{"formula": "cubic MgLaHg2", "sg": "Fm-3m", "case": "[110] axis strained uniaxially by +1%", "xc": "PET-OMat-S (machine-learned potential)", "mean atomic volume [Å^3/atom]": 25.8}
{"formula": "orthorhombic ordered Ge0.25Si0.75O2", "sg": "Cmmm", "case": "(001) in-plane biaxial strain of -1.6%", "xc": "PBEsol", "mean atomic volume [Å^3/atom]": 8.1}
{"formula": "cubic Na2Zn3Te4", "sg": "P-43m", "case": "(111) in-plane biaxial strain of +1%", "xc": "PBE", "calculated bandgap energy [eV]": 1.06}
{"formula": "w-BN", "sg": "P63mc", "xc": "PET-OMat-S (machine-learned potential)", "mean atomic volume [Å^3/atom]": 6.0, "measured": "BN (F-43m): volume 5.91 Å³/atom (diffraction)"}